DFT results

Crystal	Space group	Functional	Result	measured
EuB₂O₃F₂	P6₃cm, No. 185	DFT (r2SCAN)	volume 9.9 Å³/atom	-
zinc-blende CuCl	F-43m	r2SCAN+rVV10	density 4.36 g/cm³; energy above competing phases 55 meV/atom; cohesive energy 3.30 eV/atom	density = 4.14 g/cm³ (nantokite, measured specific gravity), cohesive energy = 144.4 kcal/mol (298 K)
Eu₂ZnH₄I₂	C2, No. 5	DFT (r2SCAN)	theoretical least direct gap 0.93 eV	-
MnZrF₆	P6₃/mmc, No. 194	DFT (r2SCAN)	largest atomic moment 4.25 μB; magnetisation 0.00 T; lead of parallel spins over the best other order -1 meV per magnetic atom	-
PbFCl-type CaBrF	P4/nmm, No. 129	DFT (PBE)	volume 23.0 Å³/atom	-
La3SiTe6	P2/m	DFT (r2SCAN)	formation energy -1.38 eV/atom	-
clinopyroxene NaScGe₂O₆	-	DFT (r2SCAN)	bulk modulus 82 GPa	bulk modulus = 79 GPa (single crystal, single-crystal X-ray diffraction in a diamond-anvil cell)
Re₆BC₃	P6̄m2, No. 187	DFT (r2SCAN)	formation energy -0.11 eV/atom	-
Sc2Ni2CuSi5	Ibam	DFT (r2SCAN)	bulk modulus 144 GPa	-
Ga₂V₃O₈	C2/m, No. 12	r2SCAN+U	magnetic moment 0.00 μB/atom	-
NeFeF₃	Pm3̄m, No. 221	r2SCAN+U	magnetic moment 0.00 μB/atom	-
Y₂NbReN₆	Pc, No. 7	DFT (r2SCAN)	formation energy -1.13 eV/atom	-